First-principles data

Formula & Symmetry & Case & Functional & Remark & Result & lab value \\
\hline
SnSi5 & I-4m2 & - & DFT (PBE) & without LO-TO splitting & top zone-centre optical mode 466 1/cm & - \\
cubic boron arsenide & - & -0.75% uniaxial strain parallel to [110] & DFT (r2SCAN) & - & theoretical electronic band gap 1.30 eV & unstrained BAs (zincblende, F-43m): band gap 1.83 eV (single crystal, UV-Vis transmission) \\